Crystal; Symmetry; Case; Functional; Average volume per atom [A^3/atom]; expt.
SbPTeSe2; Cm; -; rVV10; 28.3; -
Ir2PdZn4; I4/mmm; -; DFT-HSE06; 15.2; -
CaZn2PBr3; Pm; -; DFT-PBEsol; 26.5; -
LiFe2IO6; R3; -; DFT-PBEsol; 11.1; -
In3SbTe2; I4/mmm; -; DFT-r2SCAN; 29.4; -
BaSr3Hg4In4; Pm; -; DFT-r2SCAN; 29.7; -
Sc2InN3; Immm; -; PET-OMAD-S (machine-learned potential); 11.6; -
Cu4S3O; I-42m; at 5 GPa; DFT-PBEsol; 14.6; -
La2SeO5; Aem2; at 2 GPa; DFT-PBEsol; 15.9; -
BaRaPd2O6; P3m1; -; DFT-PBEsol; 15.2; -
rock-salt CaO; Fm-3m; -; rigid-ion Morse (force field); 13.6; volume 13.92 Å³/atom (298 K, diffraction)
Cu2GeS2Se; Imm2; (001) plane strained biaxially by +0.5%; DFT-PBEsol; 19.0; -
Ba2ZrNbO6; Fm-3m; under 6 GPa; DFT-r2SCAN; 13.9; -
ordered InAs0.4Sb0.6; R3m; -; r²SCAN+SOC; 32.5; -
GaSb3Se4Te2; R3m; +0.8% biaxial strain in the (0001) plane; r²SCAN+rVV10; 27.6; -
Fr2NbSeCl5; I4mm; -; r²SCAN+D3(BJ)-ATM; 32.4; -